Calculated properties

Task: estimate the PET-OMat-S (machine-learned potential) result for Zn4Rh4MgLi3 in Cm.
Answer: mean atomic volume 14 Å3/atom

Q: What does r2SCAN+rVV10 give for C8H4N2S2 in P21/c (at p = 2 GPa)?
A: The mean atomic volume is 10 Å3/atom.
In experiments on C8H4N2S2 (P21/c) at ambient pressure, the volume is 11.69 Å³/atom (153 K, diffraction).

Q: What does DFT (PBEsol) give for Co7Pd2 in P-31m?
A: The mean atomic volume is 11 Å3/atom.

Q: What does MACE-MPA-0 (machine-learned potential) give for Sn3Si2 in R-3m (-1% biaxial strain in the (0001) plane)?
A: The mean atomic volume is 29 Å3/atom.